Co10TiAl (Imm2, #44) / PBEsol / formation energy from the elements -0.12 eV per atom
Y4Se3O4 (Amm2, #38) / MACE-MPA-0 (machine-learned potential) / formation energy from the elements -2.91 eV per atom
Ag2Hg2P2Se5S3 (P1) / B3PW91 / theoretical band-gap energy 2.28 eV
Cd2Mn5Te7 (R3m), on the lattice of Cd2Zn5Te7 / PBEsol+DMFT / maximum PM-phase persistent d-shell moment 4.776 μ_B / largest unscreened (instantaneous) d-shell local moment 4.800 μ_B
In4NSb2As (Cm) / MACE-MPA-0 (machine-learned potential) / bulk modulus B 52 GPa
aluminium nitride (P42/mnm, #136) / PBEsol / bulk modulus B 190 GPa [measured: AlN (wurtzite, P63mc): bulk modulus = 207.9 GPa]
Rh2Pt (Immm, #71) / r2SCAN / lowest optical phonon frequency at Γ (imaginary shown as negative) 125.9 cm-1 / total EPC strength λ 0.464 / electronic MFP λe (T = 300 K) 5.741 nm
Sc3AsS2 (P-3m1, #164) / PET-OMat-S (machine-learned potential) (remark: without LO-TO splitting) / highest phonon wavenumber at q = 0 (without LO–TO splitting) 296 cm-1
AgCuAl2 (Cm, #8) / PBEsol / lowest optical phonon frequency at Γ (imaginary shown as negative) 103.0 cm-1 / total EPC strength λ 0.385 / electronic MFP λe (T = 300 K) 11.81 nm
ScBiSe3 (P21/m, #11) / PET-OMAD-S (machine-learned potential) / lowest optical phonon frequency at Γ (imaginary shown as negative) 36.76 cm-1
Ir4Ni (R-3m, #166), (0001) in-plane biaxial strain of -1% / PET-OMat-S (machine-learned potential) / E_strain 6.005 meV/atom / average in-plane stress (tensile positive) -7.099 GPa
Hf2N2Se (P63/mmc) / r2SCAN / CBM effective mass 0.42 mₑ
Ca6SnO8 (Fm-3m, #225), P = 1.5 GPa / PET-OMat-S+D3(BJ) (machine-learned potential) / volume 14.2 Å³ per atom
TiVAlN (P-6m2) / r2SCAN / crystal density 4.736 g/cm³ / average distance from each atom to its closest neighbor 2.213 Å / lattice parameter along the a axis 2.908 Å / length of lattice vector c 13.39 Å / mean bond length between the V site and its 3 nearest neighbours 2.017 Å
BaMgCd (P-6m2, #187) / LDA (remark: doubtful: it relaxed to a cell whose proportions differ from the given one's by over 8%) / average DOS within approximately ±0.2 eV of the Fermi level 0.756 states/eV per atom / average Fermi velocity 4.284 10⁵ m/s
Zr2HgN (Cmcm, #63), constrained to the Zr2ZnN lattice / HSE06 / theoretical band-gap energy 0.00 eV
Al5As4Sb (I-4m2, #119), ε_[001] = +1%, uniaxial / HSE06 / theoretical band-gap energy 1.76 eV
Rb2SrCd2S4 (C2/m) / LDA (remark: doubtful: it includes the strain energy of another functional's geometry) / formation energy from the elements -1.25 eV per atom
NiWF6 (R-3, #148) / MACE-MPA-0 (machine-learned potential) / lowest optical phonon frequency at Γ (imaginary shown as negative) 78.23 cm-1
CaPdAg4 (F-43m, #216), (111) in-plane biaxial strain of +1% / r2SCAN / lattice parameter along the a axis 7.753 Å / crystal density 8.241 g/cm³ / average distance from each atom to its closest neighbor 2.873 Å / d_min(Ca–first shell) 3.205 Å / maximum first-shell Ca–neighbour separation r_max 3.370 Å / lattice strain Δd/d0 of the (111) planes -0.904 %
VNbMo6 (P4/mmm, #123) / PBEsol (remark: without LO-TO splitting) / highest phonon wavenumber at q = 0 (without LO–TO splitting) 282 cm-1
Sn2GePb2 (R-3m, #166) / r2SCAN (remark: without LO-TO splitting) / highest phonon wavenumber at q = 0 (without LO–TO splitting) 195 cm-1
YHfRuIr (I4/mmm) / LDA / average DOS within approximately ±0.4 eV of the Fermi level 0.424 states/eV per atom
PtNiGe2Si2 (R-3m, #166), ε_[0001] = -1.2%, uniaxial / MACE-MPA-0 (machine-learned potential) / E_strain 0.632 meV/atom / stress along the uniaxial loading direction (positive for tension) -1.006 GPa